Calculated properties

## Sn2GeSi [R3m, No. 160]
DFT (PBE) results
lattice constant a: 4.310 Å
lattice constant c: 21.63 Å

## HfZrO4(010) [P2_1/m, No. 11], 5.4 Å thick layer
HSE06@PBE results
computed band gap: 5.00 eV

## orthorhombic GeSe, two-dimensional structure, 3-layer
DFT (PBE) results
electron affinity: 3.57 eV
experiment: GeSe (Pnma): electron affinity = 4.27 eV (ionisation energy less the band gap)

## Sn2Ge3SeTe4(010) [Cm, No. 8], 6.3 Å thick layer
hybrid DFT (HSE06) results
remark: doubtful: the k-mesh, or the interpolation on it, may be too coarse
electron affinity: 4.10 eV

## Sc2InN3 [P-3m1, No. 164], point defect O_N (next to 6 Sc), substituted fraction x = 1/12
DFT (PBEsol) results
substitution energy: -2.44 eV

## BAs [P6_3/mmc, No. 194], two-dimensional structure, 2-layer
rev-vdW-DF2 results
mean distance to the nearest neighbour: 1.956 Å
height between the outermost atoms: 3.663 Å
mean spacing of the layers: 3.650 Å

## fcc Co
PET-OMat-S (machine-learned potential) results
volume: 10.9 Å³ per atom
experiment: volume = 11.13 Å³/atom (diffraction)

## FePtGa2(110) [P4/mmm, No. 123], 8.4 Å thick layer
DFT-LDA results
remark: doubtful: it includes the strain energy of another functional's geometry
surface energy: 1.57 J/m²

## tetragonal WB(110), 6.6 Å thick layer
DFT (PBE) results
density of states within about 0.4 eV of the Fermi level: 0.413 states/eV per atom

## In4AsN2Sb [Pmm2]
DFT (PBE) results
density: 6.117 g/cm³
mean distance to the nearest neighbour: 2.378 Å
lattice constant a: 3.924 Å
lattice constant b: 8.060 Å
lattice constant c: 5.871 Å
mean distance from As to its 4 nearest neighbours: 2.613 Å

## GaAl5As6 [Pmm2], S substituting for As (site 3 of 4), 1 in 24
DFT (PBE) results
remark: doubtful: it includes the strain energy of another functional's geometry
substitution energy: 0.26 eV

## anti-CdCl2-type Cs2O(11-20) [R-3m, No. 166], 4.1 Å thick layer
DFT (PBE) results
ionization energy: 2.06 eV

## ζ-Nb4C3(11-20), 7.8 Å thick layer
DFT (PBE) results
density of states within about 0.2 eV of the Fermi level: 0.604 states/eV per atom

## Hf2CN [P-3m1], neutral N-on-C antisite, 36-atom cell
DFT (r2SCAN) results
mean outward shift of the defect site's first shell of neighbours: 0.007 Å
largest shift of a host atom: 0.036 Å

## ScBN2 [Pmc2_1, No. 26]
DFT (PBEsol) results
electron effective mass: 0.91 electron masses

## GaAlAs2(010) [Cm, No. 8], 6.0 Å thick layer
DFT-LDA results
electron affinity: 4.58 eV